Simulation summary

## CoRh6Zn [C2/m]
DFT-r2SCAN results
atomic volume: 13.4 Å³ per atom

## Sr2YCu2MnO7 [Ima2]
r2SCAN+U results
atomic volume: 13.0 Å³ per atom

## Mg3MnNi2 [Fd-3m]
DFT-r2SCAN results
atomic volume: 15.7 Å³ per atom

## La3Ni4Ge4 [Immm]
DFT-r2SCAN results
atomic volume: 19.3 Å³ per atom

## IrSbTe [Pca21]
DFT-r2SCAN results
atomic volume: 22.4 Å³ per atom

## LiNiU2S5 [Cmc21]
DFT-r2SCAN results
atomic volume: 18.9 Å³ per atom

## Ta5NbIr2 [P-4m2]
DFT-r2SCAN results
atomic volume: 17.0 Å³ per atom

## LaAgAu4 [F-43m]
DFT-r2SCAN results
atomic volume: 20.5 Å³ per atom

## AgCdO2 [C2/m]
DFT-r2SCAN results
atomic volume: 13.0 Å³ per atom

## ordered TlSe0.5S0.5 [Fmmm]
r2SCAN+rVV10 results
atomic volume: 27.1 Å³ per atom

## Lu5Pb3 [P63/mcm]
DFT-r2SCAN results
atomic volume: 27.0 Å³ per atom

## SrGa7 [C2/m]
DFT-r2SCAN results
atomic volume: 21.1 Å³ per atom

## Li2PrNpO2Se2 [P4mm]
DFT-r2SCAN results
atomic volume: 18.3 Å³ per atom

## AgAu12Al6 [R-3]
DFT-r2SCAN results
atomic volume: 17.3 Å³ per atom

## La2RuSi3 [Fmmm]
DFT-r2SCAN results
atomic volume: 21.8 Å³ per atom

## CaBiAlO4 [Cmcm]
DFT-r2SCAN results
atomic volume: 14.2 Å³ per atom

## CrPaCl6 [C2/m]
r2SCAN+U+rVV10 results
atomic volume: 26.9 Å³ per atom

## TlCu2Se2 [I4/mmm]
DFT-r2SCAN results
atomic volume: 21.3 Å³ per atom

## MnAuSe2 [R-3m]
DFT-r2SCAN results
atomic volume: 23.3 Å³ per atom

## La7Ni5In6Ge3 [P-6]
DFT-r2SCAN results
atomic volume: 23.2 Å³ per atom

## Na2Mn2(C2O4)3·2H2O [P21/c]
r2SCAN+U+rVV10 results
atomic volume: 11.4 Å³ per atom
experiment: volume 11.80 Å³/atom (130 K, diffraction)

## Ag3Au2Sn [Fddd]
DFT-r2SCAN results
atomic volume: 18.3 Å³ per atom

## TmCoGe2 [Cmcm]
DFT-r2SCAN results
atomic volume: 17.0 Å³ per atom

## Ti2TaGaC2 [P63/mmc]
DFT-r2SCAN results
atomic volume: 12.8 Å³ per atom

## Cs6OsP4 [P63mc]
r2SCAN+rVV10 results
atomic volume: 38.3 Å³ per atom

## MgHfRhCu [F-43m]
DFT-r2SCAN results
atomic volume: 15.9 Å³ per atom

## Ti6FeSi2 [P-62m]
DFT-r2SCAN results
atomic volume: 15.2 Å³ per atom

## C14H16N4S2Si [P-1]
r2SCAN+rVV10 results
atomic volume: 10.3 Å³ per atom

## C17H17NO2S [P-1]
r2SCAN+rVV10 results
atomic volume: 9.1 Å³ per atom

## Ca3RuN3 [P63/m]
DFT-r2SCAN results
atomic volume: 16.4 Å³ per atom

## Cs2HgZn2Br6 [P-1]
r2SCAN+rVV10 results
atomic volume: 36.7 Å³ per atom

## CsAgOsCl6 [C2]
r2SCAN+rVV10 results
atomic volume: 31.5 Å³ per atom